DFT results

According to DFT-r2SCAN, NbCo4Pt (F-43m, No. 216) (-1.5% (001) biaxial strain) has a density of states within about 0.2 eV of the Fermi level of 1.041 states/eV per atom, a spin polarisation near the Fermi level of -64.29 % and a largest spin moment on one atom of 1.868 μB.

According to PET-OMat-S (machine-learned potential), In5N2Sb3 (Imm2, No. 44) (remark: doubtful: it relaxed to a cell whose proportions differ from the given one's by over 8%) has a volume of 24.3 Å³ per atom.

At the r2SCAN-L level, ZnCdTe2 (P-4m2, No. 115) (+1.5% uniaxial strain parallel to [110]) shows a mean electron effective mass of 0.10 electron masses.

At the DFT-PBEsol level, Ga3BN2P2 (P3m1, No. 156) (3 GPa) shows a volume of 13.7 Å³ per atom.

According to DFT-r2SCAN, Zn2GeTe4 (I-42m, No. 121) has a hole mass (harmonic mean over directions) of 0.352 m_e.

At the DFT-r2SCAN level, Ba3As2S8 (P-3m1, No. 164) (biaxially strained by +1.5% in the (0001) plane, cell otherwise fixed) shows a median energy of the optical transitions of 6.506 eV, an energy relative to the unstrained cell of 2.658 meV/atom and a mean in-plane stress, positive in tension of 1.116 GPa.

At the HSE12s level, Hf4Fe3Ir (P4/mmm) shows a theoretical band gap of 0.00 eV.

According to DFT-PBEsol, oP10-iron tetraboride (-3% (001) biaxial strain) has a theoretical band gap of 0.00 eV. When unstrained FeB4 (Pnnm) is measured, the band gap is 0 eV (a metal, no gap).

At the DFT-r2SCAN level, KNa4Cl5 (Immm, No. 71) shows a bulk modulus of 25 GPa.

At the DFT-PBEsol level, Sr2BiSbO6 (R-3, No. 148) shows a theoretical band gap of 2.21 eV.

According to DFT-PBEsol, EuAu3Ga (I4mm, No. 107) has a net magnetic moment of 1.39 μB per atom.

At the MACE-MPA-0 (machine-learned potential) level, MgZr3As (Pm-3m) shows a volume of 25.6 Å³ per atom.

According to rev-vdW-DF2, MoW3S7Te (P3m1, No. 156) has a hole mass (harmonic mean over directions) of 1.228 m_e.

At the BEEF-vdW level, BaGd2NiO5 (Immm, No. 71) shows a net magnetic moment of 1.78 μB per atom.

According to DFT-HSE06, Y4PdAu2Zn (R-3m, No. 166) (-2% uniaxial strain parallel to [11-20]) has a theoretical band gap of 0.00 eV.

At the DFT-r2SCAN level, VCo3 (Pm-3m) (+3% biaxial strain in the (111) plane) shows a density of states within about 0.2 eV of the Fermi level of 0.726 states/eV per atom, a mean Fermi velocity of 2.872 10⁵ m/s, an energy relative to the unstrained cell of 33.70 meV/atom and a mean in-plane stress, positive in tension of 15.98 GPa.